Calculated properties

crystal & symmetry & method & density-of-states mass of the electrons [mₑ] & electron mass in the lightest direction [mₑ] & electron mass in the heaviest direction [mₑ] & electrons' distance to the next band at their edge [eV] & density-of-states mass of the holes [mₑ] & hole mass in the lightest direction [mₑ] & experimental value \\
\hline
LiMnBi & #129 & r2SCAN+rVV10 & 1.11 & 0.54 & 0.82 & 0.00 & 1.55 & 0.51 & - \\
cadmium diarsenide (CdAs$_2$) & #98 & r2SCAN+rVV10 & 0.29 & 0.11 & 0.47 & 2.65 & 0.45 & 0.27 & electron mass = 0.2 m_e, hole mass = 0.346 m_e (in the basal plane, cyclotron resonance) \\